{"formula": "Ba2SrHf2O7", "sg": "I4/mmm, tetragonal", "xc": "PBEsol", "remark": "doubtful", "harmonic mean of the directional hole effective masses [m0]": 1.553}
{"formula": "In2Al3As2Sb3", "sg": "R3m, rhombohedral", "case": "-4.5% biaxial strain in the (0001) plane", "xc": "r²SCAN", "cell volume per atom [Å^3/atom]": 27.2}
{"formula": "Ta2NbGa2", "sg": "P4/mbm, tetragonal", "xc": "PBEsol", "formation energy from the elements [eV atom⁻¹]": -0.33}
{"formula": "Al2Sn2Si2O11", "sg": "P-1, triclinic", "xc": "SevenNet-0+D3(BJ) (machine-learned potential)", "cell volume per atom [Å^3/atom]": 14.5}
{"formula": "NiP", "sg": "Cmcm, orthorhombic", "case": "on the lattice of MoP", "xc": "HSE06", "minimum optical phonon frequency ω_min at the Γ point (imaginary modes negative) [cm⁻¹]": -188.3}
{"formula": "Mo2IrRu5Al4", "sg": "I4/mmm, tetragonal", "xc": "PBEsol", "polycrystalline longitudinal elastic wave velocity v_l [km/s]": 6.452, "v_t (polycrystal) [km/s]": 3.553, "Debye temperature from elastic constants [K]": 493.9}
{"formula": "Al2Ru", "sg": "P4/mmm", "xc": "r²SCAN", "remark": "without LO-TO splitting", "highest optical phonon frequency at Γ [cm⁻¹]": 442}
{"formula": "Ba2MgAgAu4Zn4", "sg": "C2/m, monoclinic", "xc": "r²SCAN", "theoretical band gap E_g [eV]": 0.00}
{"formula": "Li4CuNCl2", "sg": "Immm, orthorhombic", "xc": "AM05", "formation energy from the elements [eV atom⁻¹]": -1.08}
{"formula": "Co2Al2PbSi", "sg": "Imma, orthorhombic", "xc": "LDA", "theoretical band gap E_g [eV]": 0.00}
{"formula": "MgS", "sg": "P42/mnm, tetragonal", "experiment": "MgS (Fm-3m): volume = 17.61 Å³/atom (diffraction)", "xc": "r²SCAN", "cell volume per atom [Å^3/atom]": 23.6}
{"formula": "InAl4P4As", "sg": "R3m, rhombohedral", "case": "+1% uniaxial strain along [1-100]", "xc": "PBEsol", "cell volume per atom [Å^3/atom]": 22.0}
{"formula": "MgTaRu2", "sg": "Fm-3m, cubic", "xc": "r²SCAN", "unit cell dimension a [angstrom]": 6.225, "crystallographic density D_x [g/cm3]": 11.22, "average nearest-neighbor distance [angstrom]": 2.695}
{"formula": "Sc2PBi", "sg": "P63/mmc", "case": "at 2 GPa", "xc": "r²SCAN", "theoretical band gap E_g [eV]": 0.00}
{"formula": "AgCuSn", "sg": "I4mm, tetragonal", "xc": "PBEsol", "remark": "without LO-TO splitting", "highest optical phonon frequency at Γ [cm⁻¹]": 173}
{"formula": "FrK3I4", "sg": "Cmmm, orthorhombic", "xc": "r²SCAN", "cell volume per atom [Å^3/atom]": 49.2}
{"formula": "Nb4CuAl", "sg": "I422, tetragonal", "xc": "SevenNet-0 (machine-learned potential)", "formation energy from the elements [eV atom⁻¹]": -0.07}
{"formula": "Cs2AgAuTiS4", "sg": "C222, orthorhombic", "case": "at 2 GPa", "xc": "r²SCAN", "remark": "without LO-TO splitting", "highest optical phonon frequency at Γ [cm⁻¹]": 409}
{"formula": "Y3InN", "sg": "Pm-3m", "case": "+2.25% biaxial strain in the (001) plane, other dimensions held", "xc": "PBEsol", "out-of-plane (c-axis) ρλ product [10⁻¹⁶ Ω m²]": 24.37, "energy relative to the unstrained structure [meV/atom]": 15.18, "half-trace of the in-plane stress tensor (compression negative) [GPa]": 4.699}
{"formula": "TiCrSi3C5", "sg": "P3m1, trigonal", "xc": "v2-sregTM", "remark": "doubtful: the gap is so narrow that the bands may be crossed or inverted", "theoretical band gap E_g [eV]": 0.12}
{"formula": "BiSb3O8", "sg": "C2", "case": "+1% biaxial strain in the (001) plane", "xc": "PBEsol", "energy relative to the unstrained structure [meV/atom]": 1.821, "half-trace of the in-plane stress tensor (compression negative) [GPa]": 2.227}
{"formula": "1T-TaS2", "sg": "P-3m1, trigonal", "case": "+1.2% biaxial strain in the (0001) plane", "xc": "r²SCAN+D3(BJ)", "strain component in the direction normal to (0001) [%]": -0.536}
{"formula": "Mg2Cd3Se3Te2", "sg": "R3m", "case": "-3.6% uniaxial strain along [0001]", "xc": "r²SCAN", "minimum optical phonon frequency ω_min at the Γ point (imaginary modes negative) [cm⁻¹]": 22.01}
{"formula": "Fr2Li2Hg2TeSe3", "sg": "C2", "xc": "PBEsol", "polycrystalline longitudinal elastic wave velocity v_l [km/s]": 2.457, "v_t (polycrystal) [km/s]": 1.400, "Debye temperature from elastic constants [K]": 149.9}